Computed values

formula & space group & theory & lattice parameter a [angstrom] & c-axis length [angstrom] & volumetric mass density [g/cm³] & mean nearest-neighbour distance [angstrom] & minimum first-shell distance around C [angstrom] & longest C–X distance (X = first-shell neighbor) [angstrom] & observed \\
\hline
V4CP2 & P-62m & PBE & 9.540 & 3.156 & 5.561 & 2.132 & 2.014 & 2.094 & a = 9.567, c = 3.166 Å (X-ray diffraction) \\